Nb2F5 (Im-3m): calculated and measured properties

Volume. Calculations give 12.91 Å³/atom with r2SCAN+rVV10 and 13.14 Å³/atom with r²SCAN. Experiment gives 13.08 Å³/atom (diffraction).

Lattice constant a. Calculations give 8.197 Å with r²SCAN. Experiment gives 8.19 Å (X-ray diffraction).

Density. Calculations give 5.07 g/cm³ with r²SCAN and 5.16 g/cm³ with r2SCAN+rVV10. Measurements give 4.91 g/cm³ (cubic).